Simulation summary

* CoCsS3Yb (Cmcm, #63), neutral sulfur vacancy (VS) (next to 2 Co), 36-atom cell: EV93 (remark: 4f moments left out) average DOS within approximately ±0.4 eV of the Fermi level 0.496 states/eV per atom, spin polarization near the Fermi level -3.31 %, M_tot per cell 10.51 μ_B, largest atomic spin magnetic moment 1.960 μ_B
* Ag2AuIn4 (P-1, #2): r2SCAN meta-GGA average DOS within approximately ±0.4 eV of the Fermi level 0.369 states/eV per atom
* V3Cr4 (R-3), Ti substituting for Cr (next to 8 Cr), 1 in 16: r2SCAN+rVV10 average DOS within approximately ±0.4 eV of the Fermi level 0.999 states/eV per atom
* Co2Si2Y (I4/mmm, #139): r2SCAN meta-GGA average DOS within approximately ±0.4 eV of the Fermi level 0.535 states/eV per atom
* AlCoIr4Pt6 (Amm2, #38): DFT-LDA (remark: not the ground state) average DOS within approximately ±0.4 eV of the Fermi level 1.308 states/eV per atom, spin polarization near the Fermi level -10.45 %, largest atomic spin magnetic moment 1.593 μ_B
* K3Ta2PbO9 (P-3m1): TM average DOS within approximately ±0.4 eV of the Fermi level 0.457 states/eV per atom
* ordered RhNiAs0.5P0.5 (P4mm, #99): AM05 average DOS within approximately ±0.4 eV of the Fermi level 0.241 states/eV per atom
* C5Si2Ti2W (R3m, #160), boron on the carbon site (BC) (site 3 of 5), 1 in 20: r2SCAN+SOC average DOS within approximately ±0.4 eV of the Fermi level 0.210 states/eV per atom
* ordered Zr0.5Ti1.5Ge (I4mm, #107): vdW-DF3-opt1 average DOS within approximately ±0.4 eV of the Fermi level 0.984 states/eV per atom
* ordered Ba0.5Ca0.5ZnGe (P-3m1, #164), neutral zinc vacancy (VZn), 24-atom cell: DFT (PBEsol) average DOS within approximately ±0.4 eV of the Fermi level 0.374 states/eV per atom
* HfPd5Zn (P4/mmm, #123): rVV10+SOC average DOS within approximately ±0.4 eV of the Fermi level 0.577 states/eV per atom
* AgSbSe3 (C2/m, #12), neutral antimony vacancy (VSb), 30-atom cell: HSEsol average DOS within approximately ±0.4 eV of the Fermi level 0.325 states/eV per atom
* NiAu5Cu6 (Cmmm): N12 average DOS within approximately ±0.4 eV of the Fermi level 0.317 states/eV per atom
* AlMn (Pm-3m, #221), zinc on the manganese site (ZnMn), 1 in 16: r2SCAN meta-GGA average DOS within approximately ±0.4 eV of the Fermi level 0.491 states/eV per atom, spin polarization near the Fermi level -40.21 %, M_tot per cell 47.86 μ_B, largest atomic spin magnetic moment 3.411 μ_B
* Rh2Sr3Zn (R-3c, #167), calcium on the strontium site (CaSr), 1 in 12: DFT (PBEsol) average DOS within approximately ±0.4 eV of the Fermi level 0.450 states/eV per atom
* Y8P4Se3 (C2/m), neutral P vacancy (site 2 of 3), 30-atom cell: r2SCAN meta-GGA average DOS within approximately ±0.4 eV of the Fermi level 0.409 states/eV per atom
* PtSi2V2 (P4/mbm, #127), molybdenum on the vanadium site (Mo_{V}), 1 in 12: rMS-RPBEl average DOS within approximately ±0.4 eV of the Fermi level 0.693 states/eV per atom
* LaNi6Ge4 (P-6m2), In substituting for Ge (9-fold site), 1 in 12: optB88-vdW average DOS within approximately ±0.4 eV of the Fermi level 0.597 states/eV per atom
* Ba4Bi3O12Sc (Im-3m, #229), iron on the bismuth site (FeBi), 1 in 6: DFT (PBEsol) average DOS within approximately ±0.4 eV of the Fermi level 0.146 states/eV per atom, spin polarization near the Fermi level -11.46 %, M_tot per cell 3.487 μ_B, largest atomic spin magnetic moment 2.970 μ_B
* Ca2Pt3RhSi4 (P-4m2, #115), neutral silicon vacancy (VSi) (site 1 of 3), 40-atom cell: DFT (PBEsol) average DOS within approximately ±0.4 eV of the Fermi level 0.432 states/eV per atom
* IrSn2Zr6 (P-62m, #189), gallium on the tin site (GaSn), 1 in 6: r2SCAN meta-GGA average DOS within approximately ±0.4 eV of the Fermi level 0.934 states/eV per atom
* BrS6Sc6Te5 (P-1, #2), far pair: r2SCAN+D3(BJ)-ATM average DOS within approximately ±0.4 eV of the Fermi level 0.272 states/eV per atom
* MnRuIrGa (R3m), neutral Ru-on-Ga antisite, 32-atom cell: DFT (PBEsol) average DOS within approximately ±0.4 eV of the Fermi level 0.650 states/eV per atom, spin polarization near the Fermi level -1.41 %, M_tot per cell 1.496 μ_B, largest atomic spin magnetic moment 3.061 μ_B
* HfZrPt2 (P4mm): DFT-LDA average DOS within approximately ±0.4 eV of the Fermi level 0.867 states/eV per atom
* C5Hf2Nb2Ti (R-3m, #166): DFT (PBEsol) average DOS within approximately ±0.4 eV of the Fermi level 0.257 states/eV per atom
* 1T-Se2Ti, cadmium on the titanium site (CdTi), 1 in 9: rev-vdW-DF2 average DOS within approximately ±0.4 eV of the Fermi level 0.358 states/eV per atom
* Al4Ni2TiZn (I4/mmm, #139): vdW-DF3-opt1 average DOS within approximately ±0.4 eV of the Fermi level 0.427 states/eV per atom
* 2H-AgNiO2 (P63/mmc): r2SCAN+rVV10 (remark: doubtful: the cell's symmetry or starting geometry may have kept it from a lower structure) average DOS within approximately ±0.4 eV of the Fermi level 0.397 states/eV per atom, largest atomic spin magnetic moment 1.002 μ_B [measured: AgNiO2 (2H delafossite, charge-ordered tripled cell, P6322): ordered moment 1.552 μB (for Ni, 4 K, neutron powder diffraction)]
* B2 FeSi: SCAN average DOS within approximately ±0.4 eV of the Fermi level 0.420 states/eV per atom
* GaNb4S8 (F-43m, #216), neutral sulfur vacancy (VS) (4-fold site), 26-atom cell: DFT-LDA average DOS within approximately ±0.4 eV of the Fermi level 0.434 states/eV per atom
* KEuSiS4 (P21/m), neutral Si vacancy, 28-atom cell: HSE06 hybrid DFT average DOS within approximately ±0.4 eV of the Fermi level 0.174 states/eV per atom, spin polarization near the Fermi level 86.52 %, M_tot per cell 24 μ_B, largest atomic spin magnetic moment 6.506 μ_B
* Sr2ScCuO6 (Fm-3m): DFT (PBEsol) average DOS within approximately ±0.4 eV of the Fermi level 0.532 states/eV per atom, G_Hill 66.26 GPa, VRH-averaged elastic modulus E 172.1 GPa, single-crystal elastic constant C11 248.3 GPa, single-crystal elastic constant C12 89.17 GPa, single-crystal elastic constant C44 58.62 GPa